DFT results

HISS run on (110)-oriented Sc₂IrCo surface in Fm3̄m, 11.1 Å film finished: calculated energy band gap = 0.00 eV
rev-vdW-DF2 run on SnSiTe₃ in P3̄1m finished: calculated energy band gap = 0.00 eV
rev-vdW-DF2 run on CSn₃ in Pmmn finished: calculated energy band gap = 0.00 eV
PBEsol run on Ta3WMo2 in Cmmm finished: calculated energy band gap = 0.00 eV
r2SCAN run on (110)-oriented V₃Au₂ surface in I4/mmm, 4.3 Å film finished: calculated energy band gap = 0.00 eV
HSE06 run on InGaAlAs3 in P3m1, (11-20) surface, 8.2 Å film finished: calculated energy band gap = 1.77 eV
PBEsol run on (001)-oriented Ni₃Sn surface in Pmmn, 4.5 Å film finished: calculated energy band gap = 0.00 eV [experimental value: bulk Ni3Sn (P63/mmc): band gap 0 eV (a metal, no gap)]
HSEsol run on (010)-oriented In₂B₂As₃Sb surface in Cm, 7.4 Å film finished: calculated energy band gap = 0.77 eV
HSE06 run on (112̄0)-oriented MgLu₂TiO₆ surface in R3̄, 8.1 Å film finished: calculated energy band gap = 4.98 eV
HSE06 run on CoAlCl₆ in C2 finished: calculated energy band gap = 3.40 eV
LDA run on Mg₂ZnSSe₂ in Cmc2₁ finished: calculated energy band gap = 2.21 eV
HSE06 run on (112̄0)-oriented V₄InC₂Sb surface in P6̄m2, 4.6 Å film finished: calculated energy band gap = 0.00 eV